DFT results

With HSE06, we obtain for stannite Cu2CdSnS4 (I-42m) (-1.2% uniaxial strain along [001]) a volume of 21 Å³/atom. With r2SCAN+rVV10+SOC, we obtain for AuRhIn2 (P4/mmm) a volume of 18 Å³/atom. With r2SCAN, we obtain for CaZrIr2 (P4/mmm) ((001) plane strained biaxially by -4.5%) a volume of 18 Å³/atom. With PBEsol, we obtain for ordered Mg0.5Zn0.5SnAs2 (I-4) ((100) plane strained biaxially by -1%) a volume of 26 Å³/atom. With HSE06, we obtain for LaScSbTe (R3m) a volume of 30 Å³/atom. With r2SCAN, we obtain for MgIn3 (Pm-3m) a volume of 24 Å³/atom. Calculations on BaSrCaRuO6 (I-4) with r2SCAN yield a volume of 14 Å³/atom. Calculations on ZrTaNbSi6 (P2) with SCAN yield a volume of 15 Å³/atom. With r2SCAN, we obtain for KRb3BrCl3F4 (Amm2) a volume of 25 Å³/atom. Calculations on HfNi2Si2 (I4/mmm) (at 5 GPa) with r2SCAN-L yield a volume of 13 Å³/atom. Calculations on L12 Fe3Ga (Pm-3m) ((001) plane strained biaxially by -2%) with PET-OMat-S (machine-learned potential) yield a volume of 12 Å³/atom. Measurements on unstrained Fe3Ga (Pm-3m) find a volume of 12.67 Å³/atom (diffraction). Calculations on ordered Cd0.4Zn0.6S0.4Se0.6 (R3m) ((11-20) plane strained biaxially by +2%) with r2SCAN yield a volume of 24 Å³/atom. Calculations on Sr3GeO5 (P-43m) with r2SCAN yield a volume of 17 Å³/atom. Calculations on Si5C (P-6m2) (-2% uniaxial strain parallel to [1-100]) with PET-OMAD-S (machine-learned potential) yield a volume of 16 Å³/atom. With r2SCAN, we obtain for Mo5RuAgAl (Pmm2) a volume of 15 Å³/atom. With PBEsol, we obtain for Pd5Pt (P4/mmm) a volume of 15 Å³/atom.